Simulation summary

Formula, Symmetry, Case, experimental value, Theory, Remark, Result
NaCd4O4, I4/m, -, -, DFT (PBEsol), -, density 6.86 g/cm³; energy above competing phases 69 meV/atom; states at Fermi level 0.15 per eV per atom
tetragonal Na₅Tb₄Si₄O₁₆F, I-4, -, -, DFT (r2SCAN), -, "share of the positive part of the expansion at 300 K that modes with a negative Grüneisen parameter cancel, by r2SCAN 1 %; mean linear thermal expansion at 300 K in the full quasi-harmonic approximation by r2SCAN 10.7 10⁻⁶/K; mismatch between 17 × 10⁻⁶/K and the mean linear thermal expansion at 300 K by r2SCAN 6.9 10⁻⁶/K"
orthorhombic K₂SrBeI₄Br₂, Cmc2₁, temperature: 300, -, "Boltzmann equation in PET-MAD, on a structure that the potential relaxed and DFT didn't", -, "mean lattice thermal conductivity at 300 K by the Boltzmann equation in a learned potential 0.32 W/(m K); lattice thermal conductivity in its best direction at 300 K by the Boltzmann equation in a learned potential 0.41 W/(m K); lattice thermal conductivity in its worst direction at 300 K by the Boltzmann equation in a learned potential 0.27 W/(m K); ratio of the best direction's lattice thermal conductivity to the worst's at 300 K by the Boltzmann equation in a learned potential 1.52; mean lattice thermal conductivity with one isotope of each element at 300 K by the Boltzmann equation in a learned potential 0.32 W/(m K); mean width of the phonons, as a share of their frequency, at 300 K by the Boltzmann equation in a learned potential 6.06 %"
NaPbPt6O8, Pm-3, (211) surface, -, DFT (PBEsol), -, surface energy 1.15 J/m2
tetragonal LiRu₂Ir₂Pd, P4/mmm, -, -, DFT (r2SCAN), -, density 14.23 g/cm³; energy above competing phases 238 meV/atom; cohesive energy 5.36 eV/atom; states at Fermi level 0.83 per eV per atom
tetragonal ZnGa₃As₄, I-42m, -, -, DFT (r2SCAN), -, density 5.28 g/cm³; energy above competing phases 50 meV/atom; cohesive energy 3.02 eV/atom; states at Fermi level 0.30 per eV per atom
LuYPt6, Fm-3m, (111) surface, -, DFT (r2SCAN), -, surface energy 1.77 J/m2
rhombohedral Rh₃Bi₂S₂, R-3m, -, -, DFT (r2SCAN), the magnetic order is undecided, net moment 0.00 μB/atom
monoclinic Nd₂AlTiO₅N, P2₁/m, gap: G0W0, -, the Bethe-Salpeter equation (on r2SCAN's bands), -, binding energy of the lowest singlet exciton by the Bethe-Salpeter equation 0.560 eV; height of the first bright exciton above the lowest singlet 472 meV; separation of the lowest singlet from the first that isn't dark 0.000 meV; height of the lowest singlet exciton above the lowest triplet 122.6 meV
cubic TiTa₃Re₄, Im-3m, -, -, DFT (r2SCAN), -, density 17.43 g/cm³; energy above competing phases 0 meV/atom; cohesive energy 7.85 eV/atom; states at Fermi level 0.60 per eV per atom
orthorhombic PrMoO₃, Pnma, -, -, r2SCAN+U, -, energy of formation -2.88 eV/atom
zinc-blende GeSi, F-43m, -, "Si0.5Ge0.5 (diamond-type random alloy, Fd-3m): highest zone-centre phonon = 490 cm⁻¹ (film, 300 K, Raman scattering)", HSE06+D3, without LO-TO splitting, top optical phonon 436 cm-1